Simulation summary

BiSb (space group R3m) (+1.5% uniaxial strain along [0001]) was studied in MACE-MPA-0 (machine-learned potential) (remark: doubtful: it relaxed to a cell whose proportions differ from the given one's by over 8%; without LO-TO splitting), where its ω_max(Γ) equals 136 cm⁻¹.
2H-GaSb was studied in PET-OMat-S (machine-learned potential) (remark: without LO-TO splitting), where its ω_max(Γ) equals 210 cm⁻¹. Measurements on GaSb (zinc blende, F-43m) find a highest zone-centre phonon of 225.6 cm⁻¹ (Raman scattering).
Sn₂Ni₃Ag₃ (space group P4̄m2) was studied in MACE-MPA-0 (machine-learned potential) (remark: without LO-TO splitting), where its ω_max(Γ) equals 179 cm⁻¹.
TiN (+3% uniaxial strain along [001], other dimensions held) was studied in MEAM (force field) (remark: without LO-TO splitting), where its ω_max(Γ) equals 493 cm⁻¹.
Within DFT-PBEsol, a nanosheet of GeTe (-1% biaxial strain in its plane) (remark: without LO-TO splitting) is found to have an ω_max(Γ) of 194 cm⁻¹.
Within PET-OMat-S+D3(BJ) (machine-learned potential), ZnCd₆STe₆ (space group Cm) (remark: without LO-TO splitting) is found to have an ω_max(Γ) of 261 cm⁻¹.
Within DFT (r2SCAN), a sheet of SnSe (remark: doubtful: it relaxed to a cell whose proportions differ from the given one's by over 8%; without LO-TO splitting) is found to have an ω_max(Γ) of 206 cm⁻¹.
Within SevenNet-0+D3(BJ) (machine-learned potential), MgSiNSb (space group P3m1) (-2% uniaxial strain along [0001]) (remark: doubtful: it relaxed to a cell whose proportions differ from the given one's by over 8%; without LO-TO splitting) is found to have an ω_max(Γ) of 843 cm⁻¹.